[DFT (PBEsol)] TlInO₂ (Ima2): volume = 18 Å³/atom
[HSE06 hybrid DFT] Hf2CoCu3Al2 (P3m1), +0.8% uniaxial strain along [11-20]: volume = 15 Å³/atom
[OFR2] HfPo (P6₃/mmc): volume = 25 Å³/atom; vs experimental value: volume = 23.95 Å³/atom (diffraction)
[DFT (PBEsol)] Zr₅Se₄ (I4/m): volume = 21 Å³/atom
[DFT (PBEsol)] TiNb₂Mn₃ (P4/mmm): volume = 13 Å³/atom
[DFT (PBEsol)] MgYPd (Pnma): volume = 21 Å³/atom
[HSE06 hybrid DFT] Ta₂MoO₆ (P3̄1m): volume = 12 Å³/atom
[DFT (PBEsol)] Y₂AsSb (R3̄m): volume = 26 Å³/atom
[SevenNet-0 (machine-learned potential)] HfVIr₆ (Fm3̄m): volume = 15 Å³/atom
[MACE-MPA-0 (machine-learned potential)] Ru3Ir (Immm): volume = 15 Å³/atom
[DFT (PBEsol)] Sc₄Sb₃Se (Cmmm): volume = 23 Å³/atom
[r2SCAN meta-GGA] Rh₃Cu₂Ag₂ (I4mm): volume = 14 Å³/atom
[HSE06+D3] Ti₂I₅Br (Amm2): volume = 36 Å³/atom
[DFT (PBEsol)] Cd₂SnO₄ (C2/m): volume = 13 Å³/atom; vs experimental value: Cd2SnO4 (Pbam): volume = 12.51 Å³/atom (diffraction)
[r2SCAN meta-GGA] wurtzite ZnTe (P6₃mc): volume = 29 Å³/atom; vs experimental value: volume = 27.59 Å³/atom (diffraction)
[HSE06 hybrid DFT] HfO (P6̄2m), -3% uniaxial deformation along [112̄0]: volume = 12 Å³/atom